Computed values

According to PET-OMAD-S (machine-learned potential), ordered Ga0.6Al0.4P0.4Sb0.6 (R3m, #160) has a C44 of 26.73 GPa. According to GW (G0W0 from PBE), anatase HfO2 (at 9 GPa) has a calculated min. direct gap of 6.676 eV. In experiments on HfO2 (monoclinic, P21/c) at ambient pressure, the smallest direct gap is 5.61 eV (powder, 300 K, diffuse reflectance). According to MACE-MPA-0 (machine-learned potential), Zn3STe2 (I-4m2, #119) has a formation energy from the elements of -0.55 eV/atom. According to DFT-r2SCAN, cubic BaMoO3 (remark: without LO-TO splitting) has a maximum zone-center phonon frequency (no LO-TO splitting) of 531 cm-1. According to DFT (LDA), TiTaCN (R3m, #160) (on the lattice of TiWCN) has a D(E) averaged from about 0.2 eV below to about 0.2 eV above E_F of 0.302 states/eV per atom and a mean Fermi speed of 7.295 10⁵ m/s. According to DFT-PBEsol, rock-salt LiCl (+1% biaxial strain in the (001) plane) has an E_strained − E_unstrained of 0.682 meV atom⁻¹ and a mean in-plane stress σ_∥ (positive = tensile) of 0.656 GPa. According to MACE-MPA-0 (machine-learned potential), Pb4HgS5 (I-4m2, #119) has a formation energy from the elements of -0.30 eV/atom. At the DFT-PBE level, ordered Mn3Al0.5Ga0.5C (Fm-3m, #225) (-0.8% uniaxial strain along [111]) shows a spin polarization near the Fermi level of -38.31 %, a highest spin moment of any atom of 1.332 μ_B, an E_strained − E_unstrained of 0.638 meV atom⁻¹ and a longitudinal stress in uniaxial tension (+) or compression (−) of -2.176 GPa. According to PET-OMAD-S (machine-learned potential), ordered In0.75Ga0.25Te (I422, #97) has an average volume per atom of 29.4 Å³ per atom. At the DFT-HSE06 level, a sheet of ordered Hf0.5Zr0.25Ti0.25NBr (+2.25% biaxial strain in its plane) shows a calculated electronic band gap of 2.34 eV. At the DFT-PBEsol level, CsRbBiTlCl6 (F-43m, #216) shows a lowest optical phonon frequency at Γ (imaginary shown as negative) of -53.02 cm-1. According to EAM (force field), NiCu (P-6m2, #187) has an average volume per atom of 11.5 Å³ per atom. At the DFT (LDA) level, ordered W0.5Mo0.5O2 (P-6m2, #187) (+0.5% uniaxial strain along [1-100]) shows a lowest optical phonon frequency at Γ (imaginary shown as negative) of 28.66 cm-1. At the DFT-PBE level, BaTiO3 (Amm2, #38) (-1% biaxial strain in the (010) plane) shows an average volume per atom of 13.5 Å³ per atom. In experiments on unstrained BaTiO3 (Amm2), the volume is 12.85 Å³/atom (diffraction). At the DFT (LDA) level, Mg2ZnCl6 (C2/m, #12) (+2% biaxial strain in the (001) plane) shows a calculated electronic band gap of 4.17 eV. At the DFT-PBE level, Ta5W2C7 (R-3m, #166) (+1% uniaxial strain along [1-100]) shows a D(E) averaged from about 0.4 eV below to about 0.4 eV above E_F of 0.368 states/eV per atom, an E_strained − E_unstrained of 1.478 meV atom⁻¹ and a longitudinal stress in uniaxial tension (+) or compression (−) of 4.264 GPa.